Calculated properties

Crystal	Space group	System	measured	Theory	Remark	Result
W2CGe	P63/mmc	-	-	GGA-PBEsol	-	minimum optical phonon frequency ω<sub>min</sub> at the Γ point (imaginary modes negative) 54.89 cm-1
CsMgF3	Pm-3m	+1.5% uniaxial strain along [111]	-	r²SCAN	-	hole effective mass m<sub>h</sub>* harmonically averaged over directions 1.309 mₑ
orthorhombic HfNb<sub>3</sub>O<sub>8</sub>	Pmmm	ε<sub>biax</sub> = +1.6% in the (001) plane, all other strains zero	-	r²SCAN	-	electronic DOS in a window of about ±0.4 eV centered on the Fermi energy 0.454 states/eV per atom; E<sub>strained</sub> − E<sub>unstrained</sub> 11.00 meV atom⁻¹; mean in-plane normal stress in the tension-positive convention 9.121 GPa
triclinic GeMg<sub>4</sub>N<sub>8</sub>Si<sub>2</sub>Sn	P1	-	-	GGA-PBEsol	-	theoretical density 4.052 g/cm^3; ⟨d<sub>NN</sub>⟩ 1.869 Å; a-axis lattice constant 5.156 Å; unit-cell parameter b 5.473 Å; c lattice constant 6.634 Å; average Mg-site bond length (4 nearest neighbors) 2.098 Å
tetragonal I<sub>3</sub>Mg<sub>2</sub>PSn	P4/mmm	-	-	SevenNet-l3i5 (machine-learned potential)	-	C<sub>44</sub> 19.10 GPa
wurtzite cadmium(II) selenide	-	-	bulk modulus 53 GPa	GGA-PBE	-	incompressibility 45 GPa
trigonal Cu<sub>2</sub>Pt	P-3m1	in the PtNi<sub>2</sub> lattice	-	GGA-PBE	-	calculated E<sub>gap</sub> 0.0 eV
orthorhombic HfZrO<sub>4</sub> (hafnium zirconate)	Cmmm	-	-	GW (G0W0 from PBE)	-	calculated E<sub>gap</sub> 5.4 eV
monoclinic MgO<sub>8</sub>Zn<sub>7</sub>	Pm	ε_[001] = -0.5%, uniaxial	-	GGA-PBE	-	a-axis lattice constant 5.285 Å; unit-cell parameter b 3.293 Å; c lattice constant 11.30 Å; theoretical density 5.151 g/cm^3; ⟨d<sub>NN</sub>⟩ 1.994 Å; minimum distance from O to its nearest neighbors 1.980 Å
tetragonal Na<sub>4</sub>SSe	P4/mmm	-	-	GGA-PBEsol	-	minimum optical phonon frequency ω<sub>min</sub> at the Γ point (imaginary modes negative) 116.3 cm-1
rhombohedral Al<sub>2</sub>LaLuO<sub>6</sub>	R32	+2.4% (0001) biaxial strain	-	r²SCAN	-	average electron effective mass 1.78 mₑ
tetragonal CoLa<sub>2</sub>S<sub>6</sub>V	P4/mmm	-	-	WC	doubtful	net magnetic moment μ 0.2 Bohr magnetons per atom
tetragonal KO<sub>6</sub>ScTi<sub>2</sub>	P4/mmm	-	-	GGA-PBE	-	C<sub>44</sub> -0.68 GPa
monoclinic Co<sub>4</sub>LaP<sub>4</sub>Y	C2/m	FM state	-	GGA-PBE	-	volume per atom 15 Å³/atom
orthorhombic strontium dihydride	-	-	-	AM05	-	calculated minimum vertical band gap 3.688 eV
monoclinic GeSn	C2/m	+2.25% (001) biaxial strain	-	GGA-PBEsol	-	Fermi-level density of states 0.518 states/eV per atom; E<sub>strained</sub> − E<sub>unstrained</sub> 8.257 meV atom⁻¹; mean in-plane normal stress in the tension-positive convention 2.413 GPa
hexagonal SSeW	P-6m2	-	-	DFT-LDA	doubtful: it includes the strain energy of another functional's geometry	formation energy -0.8 eV per atom
Mg2Pb	Fm-3m	-	volume 26.62 Å³/atom (diffraction)	GGA-PBE	-	volume per atom 28 Å³/atom
orthorhombic CaO<sub>9</sub>Pb<sub>2</sub>Zr<sub>3</sub>	Amm2	-	-	GGA-PBEsol	-	volume per atom 14 Å³/atom
half-Heusler IrMnSb	-	+2.25% (111) biaxial strain	-	GGA-PBE	-	electronic DOS in a window of about ±0.2 eV centered on the Fermi energy 0.601 states/eV per atom; Fermi-surface average of v<sub>F</sub> 4.171 10⁵ m/s; spin polarisation in the vicinity of the Fermi level 18.50 %; highest spin magnetic moment among all atomic sites 4.009 Bohr magnetons; E<sub>strained</sub> − E<sub>unstrained</sub> 10.74 meV atom⁻¹; mean in-plane normal stress in the tension-positive convention 3.901 GPa
monoclinic Cu<sub>2</sub>InO<sub>4</sub>Sc	P2/m	-0.5% (001) biaxial strain	-	revPBE	-	volume per atom 14 Å³/atom
tetragonal Be<sub>2</sub>GeLi<sub>2</sub>S	P4mm	-	-	GGA-PBE	doubtful	ε<sub>∞</sub> (isotropic average) 9.437
tetragonal HfO<sub>7</sub>Sr<sub>3</sub>Ti	I4mm	+1.2% (001) biaxial strain	-	PBE0	-	calculated minimum vertical band gap 4.369 eV
trigonal AgSn	P3m1	-	-	r²SCAN	doubtful	electronic DOS in a window of about ±0.2 eV centered on the Fermi energy 0.411 states/eV per atom; Fermi-surface average of v<sub>F</sub> 9.519 10⁵ m/s